Calculated properties

formula; space group; case; method; V/N [Å³/atom]; experimental value
ordered Hf0.75Zr0.25S1.25Se0.75; Cm, monoclinic; biaxially strained by +0.5% in the (100) plane; PBE+D3(BJ); 23.0; -
ordered AlP0.2As0.4Sb0.4; Cm, monoclinic; -; MACE-MPA-0 (machine-learned potential); 25.0; -
RbPt2S3; R-3m; -; r2SCAN meta-GGA; 24.5; -
Ag7Cd; Cmmm, orthorhombic; biaxially strained by +1% in the (010) plane; DFT (PBEsol); 17.1; -
LiLaHfTiO6; F-43m; -; PET-MAD-S 1.6 (machine-learned potential); 12.5; -
CaCl2H2Rb2; P4/mmm, tetragonal; -; PBE+D3(BJ); 27.8; -
ordered In0.5Ga0.5N; P4/mmm, tetragonal; pressure: 20 GPa; GFN1-xTB (tight binding); 11.0; -
rock-salt SnS; Fm-3m; -; DFT-LDA; 23.3; volume 24.39 Å³/atom (diffraction)
Ge3Hf3N8; Pm, monoclinic; -; DFT (PBEsol); 14.4; -
As2CdSn; P-4m2, tetragonal; -; DFT (PBEsol); 28.0; -
ordered AlP0.5As0.5; P-4m2, tetragonal; -; DFT (PBEsol); 21.7; -
In2NP; P3m1, trigonal; -; PET-MAD-S 1.6 (machine-learned potential); 20.3; -
ordered Nb0.5Ta1.5Pt; Pmc2_1, orthorhombic; -; DFT-LDA; 16.7; -
perovskite CdCsF3; -; -; PET-OMat-S (machine-learned potential); 19.0; -
NbP4; P4/mmm, tetragonal; -; PW91; 16.8; -
O2Si; P2_12_12_1, orthorhombic; biaxially strained by -1.5% in the (100) plane; non-SCC DFTB (tight binding); 13.0; unstrained O2Si (P212121): volume 15.57 Å³/atom (diffraction)
As3LuW; R-3c, rhombohedral; -; PET-MAD-S 1.6 (machine-learned potential); 20.9; -
CCaO3; Pnma, orthorhombic; biaxially strained by -0.8% in the (001) plane; DFT (PBEsol); 12.3; unstrained CCaO3 (Pnma): volume 11.36 Å³/atom (diffraction)
cubic Ba2BiO6Sb; -; biaxially strained by -1.2% in the (001) plane; r2SCAN meta-GGA; 15.5; unstrained Ba2BiO6Sb (Fm-3m): volume 15.79 Å³/atom (diffraction)
ordered AgTa0.5Nb0.5O3; Amm2, orthorhombic; -; DFT-LDA; 16.1; -
GeSi2; C2/m; +2.4% uniaxial strain along [100]; MACE-MPA-0 (machine-learned potential); 21.6; -
2H-SnS2; P-3m1; -; rVV10; 23.6; -
NbO10Ta2V; Pm, monoclinic; -0.75% axial strain in the [001] direction; SevenNet-l3i5 (machine-learned potential); 13.9; -
CuAu-ordered Ga0.5Al0.5N; -; -; r2SCAN meta-GGA; 10.9; -
SrPbRu2O6; Pmma; Pmma order with 33% unlike pairs; MACE-MPA-0 (machine-learned potential); 12.7; -
ordered W0.25Mo0.75S2; P-6m2, hexagonal; biaxially strained by +1% in the (0001) plane; PBE+D3(BJ); 17.6; -
L10 PtZn; -; biaxially strained by -0.5% in the (001) plane; DFT (PBE); 14.5; unstrained PtZn (P4/mmm): volume 14.40 Å³/atom (diffraction)
L12 Ag3Mg; -; -; r2SCAN meta-GGA; 17.5; volume 17.34 Å³/atom (diffraction)
ZrS; P4/nmm; +2% biaxial strain in the (100) plane; DFT (PBEsol); 17.6; unstrained ZrS (P4/nmm): volume 19.88 Å³/atom (diffraction)
ordered WSe1.25Te0.75; P3m1, trigonal; biaxially strained by -3.6% in the (0001) plane; PET-OMAD-S+D3(BJ) (machine-learned potential); 19.3; -
AgCl6Cs2Y; Fm-3m, cubic; biaxially strained by +1% in the (001) plane; DFT (PBEsol); 29.8; -
Al4Ni3; C2/m, monoclinic; -; EAM (force field); 13.9; -